{"formula": "Ti6InGa", "sg": "Fm-3m", "xc": "DFT-r2SCAN", "remark": "the magnetic order is undecided", "highest magnetic moment on any atom [μ_B]": 0.63, "net magnetization [T]": 0.00, "absolute spin polarisation at the Fermi level [%]": 0.00, "energy change from FM to the most stable non-FM ordering [meV per magnetic atom]": -1}
{"formula": "TaZr₃Ca₂₃KO₃₂", "sg": "Cm", "xc": "r2SCAN0", "net spin moment [μ_B/atom]": 0.00}
{"formula": "W₄HfC₅(202̄1) surface", "sg": "P6₃/mmc", "xc": "DFT-r2SCAN", "E_surf [J/m2]": 3.38}
{"formula": "ScAg₃Sb₂S₆", "sg": "R3̄", "xc": "r2SCAN+rVV10", "net spin moment [μ_B/atom]": 0.00}
{"formula": "Au₂Ca₃C₁₆", "sg": "P6/mmm", "xc": "DFT-r2SCAN", "incompressibility [GPa]": 124}
{"formula": "indium(II) oxide (InO)", "sg": "I4/mmm", "case": "(101) surface", "xc": "r2SCAN+rVV10", "ionization potential (semilocal DFT) [eV]": 5.31, "CBM depth below vacuum (semi-local functional) [eV]": 4.32}
{"formula": "BeSrSbH", "sg": "P3m1", "xc": "G0W0 with spin-orbit coupling", "calculated E_gap [eV]": 2.16}
{"formula": "SnZr₃(111) surface", "sg": "Pm3̄m", "xc": "DFT-r2SCAN", "work function φ [eV]": 4.08}
{"formula": "Mo₂Ta₃Si₂N₈(0001) surface", "sg": "P6₃/mmc", "xc": "DFT-r2SCAN", "E_surf [J/m2]": 0.05}
{"formula": "niobium oxide trifluoride (NbOF₃)", "sg": "Imm2", "xc": "DFT-r2SCAN", "atomic volume [Å³/atom]": 13.3}
{"formula": "Sc₂CSe", "sg": "R3̄m", "xc": "DFT-r2SCAN", "E_form [eV per atom]": -1.38}
{"formula": "Ti₁₅PdLa₁₆Tl₁₆O₆₄", "sg": "P4mm", "xc": "r2SCAN+U+rVV10", "E_form [eV per atom]": -2.92}
{"formula": "Co₄YB₄(103) surface", "sg": "P4₂/nmc", "xc": "DFT-r2SCAN", "work function φ [eV]": 4.23}
{"formula": "ZrCs₆TeF₈", "sg": "Fm3̄m", "xc": "r2SCAN+rVV10", "mass per unit volume [g/cc]": 4.61, "formation energy ΔEcp relative to the most competing phases [meV atom⁻¹]": 26, "atomization energy per atom [eV per atom]": 4.32}
{"formula": "CdSiP2", "sg": "Pna21", "xc": "r2SCAN+rVV10", "atomic volume [Å³/atom]": 21.1}
{"formula": "Tb₇Ag₇LiRb₁₃Cl₄₂", "sg": "R3", "xc": "DFT-HSE06", "remark": "4f levels left out", "calculated E_gap [eV]": 5.17}
{"formula": "ZnGe₂", "sg": "Cmcm", "xc": "DFT-r2SCAN", "mass per unit volume [g/cc]": 5.51, "formation energy ΔEcp relative to the most competing phases [meV atom⁻¹]": 167, "atomization energy per atom [eV per atom]": 2.91, "electronic DOS g(EF) [per eV per atom]": 0.21}
{"formula": "Bi₂YO₄I", "sg": "P4/mmm", "xc": "r2SCAN+rVV10", "atomic volume [Å³/atom]": 18.2, "measured": "volume 18.14 Å³/atom (diffraction)"}
{"formula": "actinium oxybromide (AcOBr)", "sg": "P4/nmm", "xc": "r2SCAN+rVV10", "rigidity modulus [GPa]": 34, "Young modulus [GPa]": 88}
{"formula": "wurtzite beryllium selenide", "xc": "r2SCAN+rVV10", "E_form [eV per atom]": -0.94}
{"formula": "Ga₂Zr₆Sc₃Ge₆Te", "sg": "P4̄m2", "xc": "r2SCAN+rVV10", "E_form [eV per atom]": -0.93}
{"formula": "tungstia (WO₃)", "sg": "I4₁md", "xc": "r2SCAN+U", "mass per unit volume [g/cc]": 5.62, "measured": "WO3 (monoclinic, P21/c): density 7.2 g/cm³"}
{"formula": "Nb6O", "sg": "P-1", "case": "(-111) surface", "xc": "DFT-r2SCAN", "E_surf [J/m2]": 2.40}
{"formula": "PbVNi₂", "sg": "Pmm2", "xc": "DFT-r2SCAN", "mass per unit volume [g/cc]": 9.52, "formation energy ΔEcp relative to the most competing phases [meV atom⁻¹]": 137, "atomization energy per atom [eV per atom]": 4.23, "electronic DOS g(EF) [per eV per atom]": 0.68}